DFT results

manganese ditelluride (MnTe2) (P-3m1) by r²SCAN+rVV10 -> E_f -0.43 eV per atom; vs observed: MnTe2 (Pa-3): formation enthalpy = -125 kJ/mol, or -0.431 eV per atom (at 298 K, from electromotive forces at 300–450 K)
ordered NbAs0.25P0.75 (Cm) by r2SCAN -> DOS within ~0.4 eV of EF 0.243 states/eV per atom
InPd6Sb (P-6m2), neutral Pd vacancy (V_Pd) (site 1 of 2), 24-atom cell, from the pure elements by PBEsol -> E_form 1.08 eV
NiRuTi2Ge2 (Pmn2_1) by PBEsol -> DOS within ~0.4 eV of EF 0.685 states/eV per atom